NaBO2 (C2/c) / HSE06+D3 / computed electronic band gap: 6.79 eV
Cu₃O (P-31m) / HSE12 (remark: doubtful) / computed electronic band gap: 0.48 eV
LaAu2ZnGe (I-4m2) / r2SCAN+SOC / computed electronic band gap: 0.00 eV
B₂SbAs (P-4m2) / DD-r2SCANH / computed electronic band gap: 1.37 eV
4H-Ag / MN12-SX / computed electronic band gap: 0.00 eV [experiment: Ag (Fm-3m): band gap 0 eV (a metal, no gap)]
MgSnN₂ (I-42d), -1% uniaxial deformation along [100] / GLLB-SC / computed electronic band gap: 2.42 eV [experiment: unstrained MgSnN2 (alloy, Fm-3m): band gap 2.3 eV]
ordered K₀.₅Na₀.₅MgBi (P4mm) / GW (G0W0 from r2SCAN) / computed electronic band gap: 1.02 eV
ordered Mg₀.₂Cd₀.₂Zn₀.₆Se (R3m) / HSE06 / computed electronic band gap: 2.12 eV
Pd₂In₃ (P-3m1), -2.4% (0001) biaxial strain, out-of-plane dimension fixed / HSE03 / computed electronic band gap: 0.00 eV
YBiV2O8 (I-4m2) / OFR2 / computed electronic band gap: 2.76 eV [experiment: Bi0.5Y0.5VO4 (alloy, I41/amd): band gap 2.7 eV (diffuse reflectance onset)]
ordered Cd₀.₅Mg₀.₅Se₀.₂₅Te₀.₇₅ (R3m) / PBEsol / computed electronic band gap: 1.06 eV
Co₂SbAsS₂ (P2₁) / HSE06 / computed electronic band gap: 1.48 eV